Simulation summary

According to PET-MAD-S 1.6 (machine-learned potential), MgAlSiN$_3$ (P2$_1$) has a V/N of 11 Å3/atom.
According to PET-MAD-S 1.6 (machine-learned potential), Ba$_4$SbTe$_2$Cl (I4/mmm) has an elastic constant C$_{44}$ of 12.19 GPa, an isotropic Poisson ratio (VRH) of 0.237, a longitudinal wave velocity of the polycrystalline aggregate of 3.297 km s⁻¹, a polycrystalline transverse sound velocity of 1.937 km s⁻¹ and a Θ$_D$ (elastic) of 183.3 K.
At the HSEsol level, rhombohedral ZnIn2S4 (R3m) shows a calculated direct band gap of 1.078 eV. Measurements on it find a band gap of 2.86 eV (300 K, direct, allowed, optical).
According to RPA@r2SCAN, Cs$_2$PbH$_4$ (I4/mmm) has an E$_f$ of 0.0 eV atom⁻¹.
According to DFT (r2SCAN), SrRuO3 (Imma) has a V/N of 12 Å3/atom. In the lab, SrRuO3 (Pnma) shows a volume of 12.08 Å³/atom (diffraction).
At the MACE-MPA-0 (machine-learned potential) level, BaCo$_2$B$_2$ (I4/mmm) (remark: without LO-TO splitting) shows a highest Γ-point phonon frequency of 555 1/cm.
According to DFT (r2SCAN), IrAl$_2$ (Fm-3m) has a ρ(300 K) of 9 μΩ-cm.
At the r2SCAN-L level, Mg$_2$Pd$_3$Ga (P-3m1) shows an electronic density of states near the Fermi level (within about 0.2 eV) of 0.394 states/eV per atom.
At the hybrid DFT (HSE06) level, NbMoN2 (Pmc21) shows an electronic density of states near the Fermi level (within about 0.2 eV) of 0.356 states/eV per atom.
According to PET-OMat-S (machine-learned potential), Hf$_2$Zr$_2$VMoNi$_2$ (I4mm) has a bulk modulus B of 124 GPa.
At the SevenNet-0 (machine-learned potential) level, RbK2TeF (P4/mmm) (remark: without LO-TO splitting) shows a highest Γ-point phonon frequency of 202 1/cm.
According to hybrid DFT (HSE06), Mg3ZnSe3Te (Cm) has a calculated E$_g$ of 2.5 eV.
According to hybrid DFT (HSE06), Pb$_2$Cd$_2$S$_3$Te (Cm) (remark: doubtful: the k-points may have missed a band edge, or a crossing of bands) has a calculated E$_g$ of 1.3 eV.
At the r2SCAN+D4 level, K2NiF4-type dicalcium silicate ((100) in-plane biaxial strain of +2%, no out-of-plane cell relaxation) shows a calculated E$_g$ of 4.9 eV.
At the HSE12 level, LaSc$_3$S$_4$ (Pm-3m) shows a V/N of 20 Å3/atom.
According to DFT (r2SCAN), Cd$_2$InGa$_3$O$_8$ (R-3m) has a V/N of 12 Å3/atom.
According to DFT-PBEsol, Cs2PtI2Br2 (Pmm2) (remark: doubtful) has a harmonic average of the effective mass of holes over crystal directions of 2.855 m0.
According to PET-OMAD-S (machine-learned potential), HfRuIrGa (F-43m) has a Voigt–Reuss–Hill shear modulus of 104.1 GPa, a polycrystalline Young's modulus (Hill) of 269.6 GPa, an elastic constant C$_{11}$ of 351.2 GPa, an elastic constant C$_{12}$ of 152.9 GPa, an elastic constant C$_{44}$ of 107.5 GPa and an isotropic Poisson ratio (VRH) of 0.295.
At the hybrid DFT (HSE06) level, CaYCuAg (F-43m) shows an E$_f$ of -0.2 eV atom⁻¹.
At the rSCAN level, WSi3C4 (Amm2) (-4.5% biaxial strain in the (001) plane, other dimensions held) shows an electronic density of states near the Fermi level (within about 0.2 eV) of 0.207 states/eV per atom.
At the HSE06+BSE level, BaAlGaSe$_4$ (Ama2) (+3% [001] uniaxial strain) shows a refractive index at 589 nm including excitonic effects of 2.531.
At the hybrid DFT (HSE06) level, IrN2 (Pnnm) shows a V/N of 9 Å3/atom.
According to DFT (r2SCAN), Hg2Zn3S5 (R3m) (+2% uniaxial strain along [11-20]) has an elastic strain energy of 1.704 meV/atom and a longitudinal stress in uniaxial tension (+) or compression (−) of 1.236 GPa.
According to DFT (r2SCAN), δ-TaNO ((001) in-plane biaxial strain of +1.5%, no out-of-plane cell relaxation) has an elastic strain energy of 10.85 meV/atom and an average in-plane stress (σ$_{xx}$ + σ$_{yy}$)/2 (tensile > 0) of 8.553 GPa.